Calculated properties

[PET-OMat-S (machine-learned potential)] Ir3NiSi4 (R3): V/N = 13.1 A^3/atom
[optB88-vdW] Ta2O5 (tantalum pentoxide) (Cmmm): V/N = 13.8 A^3/atom; vs lab value: Ta2O5 (Pmmm): volume 12.73 Å³/atom (diffraction)
[PBE] Ti3V3Sn5 (P6_3/mmc): V/N = 18.8 A^3/atom
[r²SCAN] Zn3SeTe2 (P3m1), +1% biaxial strain in the (0001) plane: V/N = 27.0 A^3/atom
[PBE] FeNi2 (Cmmm), -0.75% biaxial strain in the (100) plane: V/N = 11.1 A^3/atom
[WC] K2LiLuCl6 (R-3m): V/N = 26.4 A^3/atom
[SevenNet-0 (machine-learned potential)] HgZnS2 (R-3m): V/N = 19.3 A^3/atom
[RPBE] Cd3HgSTe3 (Pm), +1% biaxial strain in the (100) plane: V/N = 34.8 A^3/atom
[PBEsol] Cu6PtNi (P4/mmm): V/N = 11.8 A^3/atom
[MACE-MPA-0 (machine-learned potential)] AlCu (Pm-3m): V/N = 13.2 A^3/atom; vs lab value: AlCu (C2/m): volume 14.03 Å³/atom (diffraction)
[SevenNet-0 (machine-learned potential)] NbP (I41md), -1.5% biaxial strain in the (110) plane: V/N = 15.9 A^3/atom
[PBE+D4] MgZn (P-6m2), +1.5% biaxial strain in the (0001) plane: V/N = 18.5 A^3/atom
[SevenNet-l3i5 (machine-learned potential)] Ta3Nb2C5 (Cm): V/N = 11.7 A^3/atom
[PBE] Zn4S3Se (P3m1): V/N = 21.0 A^3/atom
[r²SCAN] NaCl-type potassium iodide: V/N = 44.2 A^3/atom; vs lab value: volume 43.78 Å³/atom (diffraction)
[rev-vdW-DF2] GeSi4C4Sn (R3m): V/N = 13.4 A^3/atom
[PET-OMat-S (machine-learned potential)] Nd2SbO2 (I4/mmm), -2% biaxial strain in the (110) plane: V/N = 21.5 A^3/atom
[PET-OMat-S (machine-learned potential)] W2C (ditungsten carbide) (P-31m): V/N = 12.7 A^3/atom
[PET-OMAD-S (machine-learned potential)] hcp tantalum: V/N = 18.1 A^3/atom; vs lab value: Ta (P-421m): volume 18.41 Å³/atom (diffraction)
[PBE] CuFe (P-6m2), -1% biaxial strain in the (10-10) plane: V/N = 11.9 A^3/atom
[PET-OMat-S (machine-learned potential)] NiAg3 (P4/mmm): V/N = 15.9 A^3/atom
[SevenNet-0 (machine-learned potential)] LiAg2H6 (P321), -1.5% biaxial strain in the (10-10) plane: V/N = 9.5 A^3/atom
[PBE] Li2TaNbO6 (R3), at 6 GPa: V/N = 10.4 A^3/atom
[PBE] SnSi4 (R-3m), +1.2% biaxial strain in the (10-10) plane: V/N = 23.6 A^3/atom